Simulation summary

Calculations on Ag8SF6 in R-3 with r2SCAN yield an electronic permittivity of 5.96, an ionic permittivity of 6.14, a refractive index of 2.44, a birefringence of 0.048, a reflectance below the gap of 0.175 and an electronic polarisability of 35.5 Å³ per formula unit.
Calculations on O12Ru2Y5 in C2/m with HSE06 yield an electronic permittivity of 5.27, a refractive index of 2.29, a birefringence of 0.693, a reflectance below the gap of 0.154 and an electronic polarisability of 34.9 Å³ per formula unit.
Calculations on Na2CS3 (disodium trithiocarbonate) in C2/c with r2SCAN yield an electronic permittivity of 3.64, an ionic permittivity of 4.24, a refractive index of 1.91, a birefringence of 0.338, a reflectance below the gap of 0.097 and an electronic polarisability of 14.4 Å³ per formula unit.
Calculations on Mg2InTaO6 in R3 with r2SCAN yield an electronic permittivity of 3.96, an ionic permittivity of 11.2, a refractive index of 1.99, a birefringence of 0.026, a reflectance below the gap of 0.110 and an electronic polarisability of 13.3 Å³ per formula unit.
Calculations on BaCaCoO4 in P21/m with HSE06 yield an electronic permittivity of 3.76, a refractive index of 1.94, a birefringence of 0.081, a reflectance below the gap of 0.102 and an electronic polarisability of 12.7 Å³ per formula unit.
With r2SCAN, we obtain for β-barium tetraborate an electronic permittivity of 3.15, an ionic permittivity of 5.87, a refractive index of 1.77, a birefringence of 0.005, a reflectance below the gap of 0.078 and an electronic polarisability of 10.6 Å³ per formula unit. As measured, BaB4O7 (P21/c) has a refractive index of 1.666 (powder, at 589 nm, greatest principal value, grain immersion in white light).
Calculations on GeO8WY2 in I-4 with r2SCAN yield an electronic permittivity of 4.19, an ionic permittivity of 12.2, a refractive index of 2.05, a birefringence of 0.065, a reflectance below the gap of 0.118 and an electronic polarisability of 17.6 Å³ per formula unit.
With r2SCAN and HSE06, we obtain for MnPt2O6 in P-31m an electronic permittivity of 10.1, an ionic permittivity of 10.4, a refractive index of 3.17, a birefringence of 0.040, a reflectance below the gap of 0.271 and an electronic polarisability of 16.3 Å³ per formula unit.
With HSE06, we obtain for Ag2Ca2F7 in C2/m an electronic permittivity of 9.75, a refractive index of 3.12, a birefringence of 2.848, a reflectance below the gap of 0.265 and an electronic polarisability of 29.1 Å³ per formula unit.
With HSE06, we obtain for half-Heusler HfIrSb in F-43m an electronic permittivity of 13.3, a refractive index of 3.65, a birefringence of 0.000, a reflectance below the gap of 0.325 and an electronic polarisability of 12.0 Å³ per formula unit.
Calculations on Ba2MgBiSb in Cmc21 with r2SCAN and r2SCAN+rVV10 yield an electronic permittivity of 9.37, an ionic permittivity of 6.20, a refractive index of 3.06, a birefringence of 0.106, a reflectance below the gap of 0.258 and an electronic polarisability of 34.1 Å³ per formula unit.
Calculations on GeNb2O6 in Cc with HSE06 yield an electronic permittivity of 5.39, a refractive index of 2.32, a birefringence of 0.167, a reflectance below the gap of 0.158 and an electronic polarisability of 16.2 Å³ per formula unit.
Calculations on BaCu2F2S2Sr in P4mm with HSE06 yield an electronic permittivity of 4.61, a refractive index of 2.15, a birefringence of 0.285, a reflectance below the gap of 0.133 and an electronic polarisability of 18.6 Å³ per formula unit.
Calculations on Rb2PrCl5 in Pnma with r2SCAN and r2SCAN+rVV10 yield an electronic permittivity of 2.85, an ionic permittivity of 3.40, a refractive index of 1.69, a birefringence of 0.032, a reflectance below the gap of 0.065 and an electronic polarisability of 21.3 Å³ per formula unit.
Calculations on Ba2O5Se in I4mm with HSE06 yield an electronic permittivity of 3.06, a refractive index of 1.75, a birefringence of 0.053, a reflectance below the gap of 0.074 and an electronic polarisability of 13.3 Å³ per formula unit.
Calculations on GaInS3 in P61 with r2SCAN yield an electronic permittivity of 5.43, an ionic permittivity of 4.20, a refractive index of 2.33, a birefringence of 0.035, a reflectance below the gap of 0.160 and an electronic polarisability of 17.0 Å³ per formula unit.
Calculations on CrMo2S4Se2 in R3m with HSE06 yield an electronic permittivity of 16.8, a refractive index of 4.10, a birefringence of 2.329, a reflectance below the gap of 0.370 and an electronic polarisability of 33.7 Å³ per formula unit.
With HSE06, we obtain for Ca4Sb2S in I-42d an electronic permittivity of 7.80, a refractive index of 2.79, a birefringence of 0.063, a reflectance below the gap of 0.223 and an electronic polarisability of 32.3 Å³ per formula unit.
Calculations on monoclinic F6InKRb2 with r2SCAN yield an electronic permittivity of 2.03, an ionic permittivity of 4.68, a refractive index of 1.42, a birefringence of 0.002, a reflectance below the gap of 0.031 and an electronic polarisability of 11.4 Å³ per formula unit.
Calculations on CuAl2O4 (copper(II) aluminate) in I41/amd with r2SCAN and HSE06 yield an electronic permittivity of 3.57, an ionic permittivity of 28.1, a refractive index of 1.89, a birefringence of 0.014, a reflectance below the gap of 0.095 and an electronic polarisability of 7.19 Å³ per formula unit.
Calculations on CaFeF5 in P21/c with HSE06 yield an electronic permittivity of 2.19, a refractive index of 1.48, a birefringence of 0.012, a reflectance below the gap of 0.038 and an electronic polarisability of 6.76 Å³ per formula unit.
With HSE06, we obtain for GeO6Si2 in C2/c an electronic permittivity of 2.35, a refractive index of 1.53, a birefringence of 0.048, a reflectance below the gap of 0.044 and an electronic polarisability of 9.31 Å³ per formula unit.
Calculations on Ba2Se4Zr in I4/mmm with HSE06 yield an electronic permittivity of 7.17, a refractive index of 2.68, a birefringence of 0.176, a reflectance below the gap of 0.208 and an electronic polarisability of 35.1 Å³ per formula unit.
With r2SCAN and r2SCAN+rVV10, we obtain for Ba2GaS5Sc in Cmc21 an electronic permittivity of 5.36, an ionic permittivity of 7.35, a refractive index of 2.32, a birefringence of 0.121, a reflectance below the gap of 0.157 and an electronic polarisability of 31.6 Å³ per formula unit.
With HSE06, we obtain for BaLaO4Sc in I4mm an electronic permittivity of 4.18, a refractive index of 2.04, a birefringence of 0.051, a reflectance below the gap of 0.118 and an electronic polarisability of 13.2 Å³ per formula unit.
Calculations on Mg2AlTaN4 in Pmn21 with r2SCAN yield an electronic permittivity of 4.75, an ionic permittivity of 4.38, a refractive index of 2.18, a birefringence of 0.135, a reflectance below the gap of 0.138 and an electronic polarisability of 13.1 Å³ per formula unit.
Calculations on tetragonal lead(II) titanate with HSE06 yield an electronic permittivity of 5.51, a refractive index of 2.35, a birefringence of 0.031, a reflectance below the gap of 0.162 and an electronic polarisability of 9.49 Å³ per formula unit. As measured, it has an electronic permittivity of 7 (300 K) and a refractive index of 2.75 (tetragonal, at 589 nm).
Calculations on HSO3F (fluorosulphonic acid) in P212121 with HSE06 yield an electronic permittivity of 2.10, a refractive index of 1.45, a birefringence of 0.106, a reflectance below the gap of 0.034 and an electronic polarisability of 4.55 Å³ per formula unit.
With r2SCAN+U and HSE06, we obtain for B2BaO6V in R-3 an electronic permittivity of 3.81, an ionic permittivity of 11.6, a refractive index of 1.95, a birefringence of 0.243, a reflectance below the gap of 0.104 and an electronic polarisability of 13.6 Å³ per formula unit.
With PBEsol+U, we obtain for La4O7Rh in C2/m an electronic permittivity of 5.67, an ionic permittivity of 19.8, a refractive index of 2.38, a birefringence of 0.224, a reflectance below the gap of 0.167 and an electronic polarisability of 26.4 Å³ per formula unit.
Calculations on 27R-SiC in R3m with HSE06 yield an electronic permittivity of 6.46, a refractive index of 2.54, a birefringence of 0.044, a reflectance below the gap of 0.190 and an electronic polarisability of 3.18 Å³ per formula unit. When SiC (phase not stated) is measured, the electronic permittivity is 6.7 (table mostly at 300 K) and the size of the birefringence is 0.043 (visible). When SiC (α, P63mc) is measured, the refractive index is 2.68.
Calculations on Cd5STe4 in R3m with r2SCAN and r2SCAN+rVV10 yield an electronic permittivity of 7.29, an ionic permittivity of 3.36, a refractive index of 2.70, a birefringence of 0.010, a reflectance below the gap of 0.211 and an electronic polarisability of 52.6 Å³ per formula unit.